Compound; Space group; Case; Functional; Remark; Result; experiment
GeInSbSe4; I-4m2; in the unit cell of GeBiSbSe4; DFT-PBEsol; -; "mean distance to the nearest neighbour 2.811 Å; mean distance from the In site to its 6 nearest neighbours 2.838 Å"; -
SnNiZr; F-43m; in the unit cell of ZrPtSn; DFT-PBEsol; -; "mean distance to the nearest neighbour 2.744 Å; mean distance from the Ni site to its 8 nearest neighbours 2.744 Å"; -
α-AlLiO2; -; +2.4% biaxial strain parallel to (0001); SevenNet-l3i5 (machine-learned potential); -; volume 8.6 Å³ per atom; unstrained AlLiO2 (P41212): volume 10.52 Å³/atom (diffraction)
VZnCsF6; Imma; -; DFT-r2SCAN; -; largest spin moment on one atom 1.860 μB; -
ordered Mg0.5Zn0.5O; Pmc2_1; -; DFT-HSE06; -; theoretical band gap 3.84 eV; Mg0.5Zn0.5O (alloy): band gap 4.5 eV (film)
Al3PAs2; Imm2; -; PBE+D4; doubtful: it includes the strain energy of another functional's geometry; formation energy -0.46 eV per atom; -
ordered GeS0.5Se0.5Te; C2/m; -; DFT-PBE; -; formation energy -0.03 eV per atom; -
HfSrP2; R-3m; pressure: 1.5 GPa; DFT (LDA); -; theoretical band gap 0.00 eV; -
BiBe2Br; P3m1; in the unit cell of Be2BiI; PBE+D3(BJ); without LO-TO splitting; highest zone-center phonon 487 cm⁻¹; -
Mn3Sn; P63/mmc; -; DFT-PBE; -; magnetic moment 1.31 μB per atom; -
ordered CsSnCl1.5Br1.5; P4mm; uniaxial [100] strain of +1.6%; DFT-PBE; -; "energy relative to the unstrained cell 1.148 meV/atom; uniaxial stress, positive in tension 0.635 GPa"; -
Fe3Mn; P4/mmm; -; PET-OMat-S (machine-learned potential); -; formation energy 0.04 eV per atom; -
WS2; P6_3/mmc; +2% (0001) biaxial strain, out-of-plane dimension fixed; PBE+D3(BJ); -; "energy relative to the unstrained cell 12.45 meV/atom; mean in-plane stress, positive in tension 5.660 GPa"; -
K2GeF6; P-3m1; uniaxial [0001] strain of -0.75%; DFT (LDA); doubtful; hole mass (harmonic mean over directions) 4.661 m_e; -
Zn6SnSeTe6; Cm; -; DFT-PBE; doubtful: the result may have an error that comes from the set-up or the analysis; mean distance from the Zn site to its first shell of neighbours 2.890 Å; -
SnVSe4; -; sheet, uniaxial Δa/a_0 = -2%, with a the shortest lattice vector; DFT-PBEsol; -; work function 5.37 eV; -
Al2CuO4 spinel; -; -; CHGNet 0.3.0 (machine-learned potential); -; "longitudinal speed of sound in a polycrystal 7.605 km/s; transverse speed of sound in a polycrystal 3.454 km/s; elastic Debye temperature 544.0 K"; -
W3Ru3P2; Pm; -; PET-OMat-S (machine-learned potential); -; volume 14.6 Å³ per atom; -
alpha-quartz SiO2; P3_221; +1.2% biaxial strain parallel to (0001); DFT-PBEsol; -; "lowest optical phonon at the zone centre (negative if imaginary) 113.3 cm⁻¹; mean electronic relative permittivity 2.450; long-wavelength refractive index (mean over directions) 1.565; birefringence (extraordinary less ordinary index) 0.006"; "unstrained SiO2 (quartz, P3121): refractive index 1.54 (natural), size of the birefringence 0.009 (approximate value); unstrained SiO2 (α-quartz, P3121): electronic permittivity 2.4"
InAlN2; P3m1; -; GW (G0W0@PBE); -; theoretical band gap 1.68 eV; Al0.5In0.5N (alloy, wurtzite, P63mc): optical gap 2.56 eV (film, sputtered on sapphire, degenerate n-type 10^20-10^21 cm-3, Burstein-Moss shifted)
NbAlCd2S6; R3; -; DFT-PBE; -; theoretical smallest direct gap 1.062 eV; -
Ni6CoMn; Pmm2; -; revPBE; -; magnetic moment 1.07 μB per atom; -
ordered GaSe0.5S0.5; -; sheet, -0.5% equibiaxial in-plane strain; RPBE; -; theoretical smallest direct gap 2.124 eV; -
ZrMnO3; R3c; -; DFT-PBE; -; volume 12.3 Å³ per atom; -